With HSE06, we obtain for ordered Ir$_2$Si$_{0.5}$Ge$_{0.5}$ in #31 (+1.8% shear strain between [100] and [001]) a calculated band gap of 0.00 eV.

With rev-vdW-DF2, we obtain for Bi1 Fe1 O3 in #99 (+1.2% uniaxial strain along [110]) a largest spin moment on one atom of 3.663 μB, an energy relative to the unstrained cell of 0.975 meV/atom and a uniaxial stress, positive in tension of 2.109 GPa. As measured, Bi1 Fe1 O3 (R3c) has an ordered moment of 3.9 μB (for Fe, give or take 0.2, including the spin that spreads onto neighbouring oxygen, at 5 K, by inelastic neutron scattering, on a single crystal).

With GW (G0W0@HSE06), we obtain for Ti3Pt4Bi4 in I-42m (+2% biaxial strain in the (100) plane, other dimensions held) a calculated band gap of 0.61 eV.

Calculations on Ni in #223 with PBEsol+DMFT yield a largest lasting moment of a d shell in the paramagnet of 0.382 μB, a largest instantaneous moment of a d shell of 1.041 μB and a mass enhancement of the quasiparticles of 2.522.

Calculations on C7H8N4S in P21 with rVV10 yield a bulk modulus of 14 GPa.

With MACE-MPA-0 (machine-learned potential), we obtain for F6 Fe1 Hf1 in #148 a lowest optical phonon at the zone centre (negative if imaginary) of 22.42 cm⁻¹.

With MACE-MPA-0 (machine-learned potential), we obtain for Ni6 Rh3 Ta1 V2 in #12 (+3% biaxial strain in the (100) plane) a volume of 13.2 Å³ per atom.

With r2SCAN, we obtain for Fe1 Ir1 Ta2 V4 in #6 a lattice constant a of 4.848 Å, a lattice constant b of 4.806 Å, a lattice constant c of 4.873 Å, a density of 11.90 g/cm³, a mean distance to the nearest neighbour of 2.461 Å and a β of the conventional cell of 90.12 °.